Computed values

Within r²SCAN, FeNi (Pmma, orthorhombic) is found to have a net spin moment of 1.80 μB per atom. Measurements on Fe0.5Ni0.5 (alloy, Fm-3m) find a saturation moment per atom of 1.69 μB (experimental value quoted from Swartzendruber et al.).
Within r2SCAN+U, LaMgFe2O6 (P1) is found to have a net spin moment of 0.40 μB per atom.
Within r²SCAN, Ac$_{2}$AuIrO$_{8}$ (P-1, triclinic) is found to have a net spin moment of 0.00 μB per atom.
Within r2SCAN+U+rVV10, Hg3MoTe2F6 (C2/m) is found to have a net spin moment of 0.17 μB per atom.
BaYb2O4 (Pnma) was studied in r²SCAN, where its net spin moment equals 0.29 μB per atom.
Within r²SCAN, CrAu8Ga2 (C2/m) is found to have a net spin moment of 0.38 μB per atom.
Within r²SCAN, Ca2MgRhO6 (P21/c) is found to have a net spin moment of 0.00 μB per atom.
Within r2SCAN+U+rVV10, amarantite (Fe$_{2}$O(SO$_{4}$)$_{2}$·7H$_{2}$O) is found to have a net spin moment of 0.00 μB per atom.
Ag2CoF6 (P21/c) was studied in r2SCAN+U, where its net spin moment equals 0.00 μB per atom.
TiNiGa (P-6m2) was studied in r²SCAN, where its net spin moment equals 0.29 μB per atom.
K$_{2}$Np$_{2}$PuS$_{6}$ (C2/m, monoclinic) was studied in r2SCAN+rVV10, where its net spin moment equals 1.09 μB per atom.
Within r²SCAN, FeRhIr4 (Pmmm) is found to have a net spin moment of 0.42 μB per atom.